{"formula": "trigonal Cd4HgZn3Se8", "sg": "P3m1, no. 156", "case": "sulfur dopant on a selenium site (S(Se)) (site 4 of 8), 1 of 24 replaced", "xc": "r²SCAN+D3(BJ)-ATM", "theoretical widest gap near the Fermi level [eV]": 0.673, "theoretical gap between filled and empty levels [eV]": 0.673}
{"formula": "Li2CaMgCl6", "sg": "R3", "xc": "M08-SO", "theoretical widest gap near the Fermi level [eV]": 9.071, "theoretical gap between filled and empty levels [eV]": 9.071}
{"formula": "monoclinic Rb2LaBiSe4", "sg": "P2/m, no. 10", "case": "neutral rubidium monovacancy (V(Rb)) (site 2 of 2), supercell size: 32 atoms", "xc": "MVS", "theoretical widest gap near the Fermi level [eV]": 2.392, "theoretical gap between filled and empty levels [eV]": 0.000}
{"formula": "MgNiO3", "sg": "R-3", "xc": "HSE06 hybrid DFT", "theoretical widest gap near the Fermi level [eV]": 3.007, "theoretical gap between filled and empty levels [eV]": 3.007}
{"formula": "orthorhombic Cd3S2Se", "sg": "Fdd2, no. 43", "case": "tellurium dopant on a selenium site (Te(Se)), 1 of 4 replaced", "xc": "HSE06 hybrid DFT", "theoretical widest gap near the Fermi level [eV]": 1.718, "theoretical gap between filled and empty levels [eV]": 1.718}
{"formula": "Sr3Ga2As4", "sg": "C2/c", "case": "neutral Ga interstitial, 36-atom cell", "xc": "r2SCAN meta-GGA", "theoretical widest gap near the Fermi level [eV]": 0.723, "theoretical gap between filled and empty levels [eV]": 0.000}
{"formula": "monoclinic Ti3Si5C8", "sg": "Pm, no. 6", "xc": "optB88-vdW", "theoretical widest gap near the Fermi level [eV]": 1.182, "theoretical gap between filled and empty levels [eV]": 1.182}
{"formula": "hexagonal CsCdBr3 (cesium cadmium bromide)", "sg": "P63/mmc, no. 194", "case": "neutral cadmium monovacancy (V(Cd)), supercell size: 30 atoms", "xc": "AM05", "remark": "doubtful: the moment doesn't fit the electron count, so bands are partly filled on this k-mesh", "theoretical widest gap near the Fermi level [eV]": 3.010, "theoretical gap between filled and empty levels [eV]": 0.000, "experimental value": "undoped CsCdBr3 (P63/mmc): optical gap 4.1 eV (experimental value quoted from earlier work)"}
{"formula": "monoclinic BaH2O7Br2", "sg": "C2/c, no. 15", "case": "neutral bromine monovacancy (V(Br)), supercell size: 24 atoms", "xc": "MVS", "remark": "doubtful", "theoretical widest gap near the Fermi level [eV]": 1.839}
{"formula": "tetragonal Rb2ZrClBr5", "sg": "I4mm, no. 107", "xc": "HSE06 hybrid DFT", "theoretical widest gap near the Fermi level [eV]": 3.872, "theoretical gap between filled and empty levels [eV]": 3.872}
{"formula": "orthorhombic GaAl7As8", "sg": "Amm2, no. 38", "case": "neutral arsenic-on-aluminum antisite (As(Al)) (site 1 of 4), supercell size: 64 atoms", "xc": "r²SCAN+D3(BJ)", "theoretical widest gap near the Fermi level [eV]": 0.756, "theoretical gap between filled and empty levels [eV]": 0.689}
{"formula": "Cd3AsCl2Br", "sg": "Pm", "xc": "HSE06 hybrid DFT", "theoretical widest gap near the Fermi level [eV]": 1.657, "theoretical gap between filled and empty levels [eV]": 1.657}
{"formula": "Cs3PdH5", "sg": "P4/mbm", "case": "neutral H vacancy (6-fold site), 36-atom cell", "xc": "r²SCAN50", "theoretical widest gap near the Fermi level [eV]": 3.135, "theoretical gap between filled and empty levels [eV]": 2.416, "net spin moment of the cell [μB]": 1, "largest spin moment on one atom [μB]": 0.022}
{"formula": "zinc blende ZnSe", "case": "cadmium dopant on a zinc site (Cd(Zn)), 1 of 27 replaced", "xc": "DFT-LDA", "theoretical widest gap near the Fermi level [eV]": 0.992, "theoretical gap between filled and empty levels [eV]": 0.992, "experimental value": "undoped ZnSe (sphalerite, F-43m): band gap 2.58 eV (at Γ)"}
{"formula": "rhombohedral KTlCl2", "sg": "R-3m, no. 166", "case": "neutral potassium monovacancy (V(K)), supercell size: 28 atoms", "xc": "DD-r²SCANH", "theoretical widest gap near the Fermi level [eV]": 4.758, "net spin moment of the cell [μB]": 1, "largest spin moment on one atom [μB]": 0.078}
{"formula": "Ba2SnTiO6", "sg": "Fm-3m", "xc": "r2SCAN meta-GGA", "theoretical widest gap near the Fermi level [eV]": 3.405, "theoretical gap between filled and empty levels [eV]": 3.405}